DFT results

According to DFT (PBE), ScMgPt2 (Fm-3m) has an enthalpy of formation of -1.06 eV per atom.
At the hybrid DFT (HSE06) level, SnCl2 (Amm2) shows a computed Eg of 3.46 eV. Experimentally, SnCl2 (Pnma) has a band gap of 3.9 eV (300 K, diffuse reflectance).